First-principles data

According to DFT-PBEsol, SnZnCuNaSe$_4$ (I$\bar{4}$, no. 82) has a compression modulus of 48 GPa.
At the MACE-MPA-0 (machine-learned potential) level, Zn$_2$CdBeSe$_4$ (R3m, no. 160) shows a compression modulus of 56 GPa.
At the SevenNet-l3i5 (machine-learned potential) level, LuInRb$_2$S$_4$ (P2/m, no. 10) shows a compression modulus of 43 GPa.
According to DFT-PBEsol, BaAuCdGe2 (I-4m2) has a compression modulus of 66 GPa.
When ZrGeO4 (I41/a) is measured, the bulk modulus is 238 GPa (high-pressure angle-dispersive powder X-ray diffraction). According to PET-OMAD-S (machine-learned potential), scheelite ZrGeO$_4$ (at p = 5 GPa) has a compression modulus of 240 GPa.
At the BEEF-vdW level, AuNi$_2$Lu$_3$ (P4/mmm, no. 123) shows a compression modulus of 89 GPa.
At the SevenNet-l3i5 (machine-learned potential) level, BaTa2O6 (P-31m) shows a compression modulus of 95 GPa.
According to SevenNet-l3i5 (machine-learned potential), Zn$_4$AuIr$_2$ (Cmmm, no. 65) has a compression modulus of 155 GPa.